{"formula": "rhombohedral YSr2SbO6", "sg": "#148", "xc": "SevenNet-l3i5+D3(BJ) (machine-learned potential)", "remark": "doubtful: the cell is unstable against strain in DFT", "elastic stiffness constant C11 [GPa]": 229.1, "elastic stiffness constant C12 [GPa]": 116.9, "elastic stiffness constant C13 [GPa]": 84.27, "elastic stiffness constant C33 [GPa]": 202.1, "elastic stiffness constant C44 [GPa]": 17.02}
{"formula": "monoclinic GaCu2Y2(010)", "sg": "#15", "case": "film 5.4 angstroms in thickness", "xc": "HSE06", "calculated band-gap energy [eV]": 0.00}
{"formula": "Rb2KPdF6", "sg": "I4/m", "case": "neutral Rb vacancy, 30-atom cell, from the pure elements", "xc": "optB88-vdW", "remark": "doubtful: it includes the strain energy of another functional's geometry", "ΔE_f [eV]": 4.31}
{"formula": "A15 Mo3Sn", "sg": "Pm-3n", "case": "Ta substituting for Mo, 1 in 24", "xc": "MACE-MPA-0 (machine-learned potential)", "substitutional energy [eV]": -0.40}
{"formula": "Ta5GaB2", "sg": "Fmmm", "case": "N substituting for B, 1 in 8", "xc": "rMS-RPBEl", "D(E) averaged from about 0.4 eV below to about 0.4 eV above E_F [states/eV per atom]": 0.419}
{"formula": "orthorhombic W2TaTi(010)", "sg": "#44", "case": "film 4.5 angstroms in thickness", "xc": "r²SCAN+rVV10", "D(E) averaged from about 0.2 eV below to about 0.2 eV above E_F [states/eV per atom]": 1.272}
{"formula": "baddeleyite TiO2", "case": "Y on the Ti site (Y_Ti), dopant: Y, 12.5%", "xc": "HSE06", "calculated largest spacing between adjacent energy levels near the Fermi level [eV]": 3.811, "calculated HOMO-LUMO gap [eV]": 0.000, "experimental value": "undoped TiO2 (phase not stated): band gap 2.9 eV"}
{"formula": "tetragonal NiRh2Ta", "sg": "#123", "xc": "r2SCAN", "cell length a [Å]": 3.852, "unit cell dimension c [Å]": 3.691}
{"formula": "orthorhombic perovskite GaLaO3", "case": "Ti on the La site (Ti_La), substitution level 1/8", "xc": "RS-DDH", "remark": "doubtful", "calculated largest spacing between adjacent energy levels near the Fermi level [eV]": 3.496, "experimental value": "undoped GaLaO3 (Pnma): band gap 4.4 eV"}
{"formula": "monoclinic Ag4SiSe4(010)", "sg": "#8", "case": "film 13.2 angstroms in thickness", "xc": "r2SCAN", "mean nearest-neighbour distance [Å]": 2.439, "slab thickness d between the centres of the outermost atoms [Å]": 12.85, "minimum atomic pair distance r_min [Å]": 2.241}
{"formula": "Ti6TlSnC2", "sg": "Fm-3m", "xc": "MACE-MPA-0 (machine-learned potential)", "bulk modulus B_0 [GPa]": 132}
{"formula": "15R-SiC", "case": "Li on the Si site (Li_Si) (site 3 of 5), substitution level 1/35", "xc": "r²SCAN+D4", "substitutional energy [eV]": 5.62}
{"formula": "tetragonal Ga5AgMg4(110)", "sg": "#123", "case": "film 8.4 angstroms in thickness", "xc": "PBEsol", "E_surf [J/m²]": 0.79}
{"formula": "MgSc2Hf", "sg": "R-3m", "case": "(10-10) surface, 4.6 Å film", "xc": "LDA", "remark": "doubtful: it includes the strain energy of another functional's geometry", "E_surf [J/m²]": 1.56}
{"formula": "trigonal MoNb2ZrS8", "sg": "#156", "xc": "PBEsol+DMFT", "largest paramagnetic-state d-shell local moment at long times [μB]": 0.268, "maximum short-time (τ = 0) d-shell moment [μB]": 1.760}
{"formula": "monoclinic Sn2Pd3Au2(100)", "sg": "#12", "case": "film 9.0 angstroms in thickness", "xc": "WC", "calculated band-gap energy [eV]": 0.00}
{"formula": "Pt2Cu5", "sg": "C2/c", "xc": "PBEsol", "ΔH_f [eV/atom]": -0.09}
{"formula": "tetragonal AlInSrTe4", "sg": "#125", "xc": "PET-OMat-S (machine-learned potential)", "remark": "without LO-TO splitting", "highest Γ-point phonon frequency [cm⁻¹]": 310}
{"formula": "cubic AlFeRuTi(110)", "sg": "#216", "case": "film 8.4 angstroms in thickness", "xc": "PBEsol+DMFT", "calculated band-gap energy [eV]": 0.00}
{"formula": "trigonal AlInBP3(11-20)", "sg": "#156", "case": "film 9.3 angstroms in thickness", "xc": "HSE06", "EA [eV]": 4.26}
{"formula": "tetragonal CuPd6Nb", "sg": "#123", "case": "neutral Pd monovacancy (V_Pd) (next to 4 Nb and 8 Pd), 32 atoms per supercell, pure elements as reference", "xc": "r²SCAN+D3(BJ)", "ΔE_f [eV]": 1.85}
{"formula": "trigonal GaCoY", "sg": "#157", "case": "In on the Ga site (In_Ga), substitution level 1/9", "xc": "r2SCAN", "remark": "doubtful: the cells may differ in a second way, such as a distortion that only some of them made, so their differences needn't come from the stated change", "D(E) averaged from about 0.4 eV below to about 0.4 eV above E_F [states/eV per atom]": 0.787}
{"formula": "tetragonal Sn2YCa", "sg": "#123", "case": "Ge on the Sn site (Ge_Sn), substitution level 1/16", "xc": "r2SCAN", "substitutional energy [eV]": 0.25}
{"formula": "YTiIr2Al", "sg": "I-4m2", "case": "neutral Ir vacancy, 25-atom cell, from the pure elements", "xc": "rSCAN", "remark": "doubtful: it includes the strain energy of another functional's geometry", "ΔE_f [eV]": 3.17}
{"formula": "orthorhombic MoUC2(100)", "sg": "#62", "case": "film 11.2 angstroms in thickness", "xc": "PBEsol+D3(BJ)-ATM+SOC", "D(E) averaged from about 0.2 eV below to about 0.2 eV above E_F [states/eV per atom]": 1.329}
{"formula": "hexagonal CoFeSi(10-10)", "sg": "#189", "case": "film 15.2 angstroms in thickness", "xc": "PBEsol", "mean nearest-neighbour distance [Å]": 2.271, "slab thickness d between the centres of the outermost atoms [Å]": 13.71, "minimum atomic pair distance r_min [Å]": 2.213}
{"formula": "tetragonal Cu3TiS4", "sg": "#121", "xc": "HSEsol", "D(E) averaged from about 0.4 eV below to about 0.4 eV above E_F [states/eV per atom]": 0.589}
{"formula": "trigonal ZnHg2Te3(11-20)", "sg": "#156", "case": "film 9.0 angstroms in thickness", "xc": "HSE12s", "ionization energy [eV]": 5.55}
{"formula": "orthorhombic Mo2BaF8", "sg": "#71", "xc": "BEEF-vdW", "remark": "not the ground state", "highest spin magnetic moment among all atomic sites [μB]": 2.576}
{"formula": "In2Al6P5As3", "sg": "P3m1", "case": "neutral P vacancy (site 1 of 5), 48-atom cell", "xc": "r2SCAN", "highest spin magnetic moment among all atomic sites [μB]": 0.109}
{"formula": "orthorhombic ZnHg3CdSe5", "sg": "#44", "case": "Cl on the Se site (Cl_Se) (site 4 of 5), substitution level 1/15", "xc": "PET-MAD-S 1.6 (machine-learned potential)", "substitutional energy [eV]": -0.58}
{"formula": "trigonal GeSi7C7Sn", "sg": "#156", "case": "In on the Si site (In_Si) (site 4 of 7), substitution level 1/21", "xc": "r2SCAN", "substitutional energy [eV]": -0.03}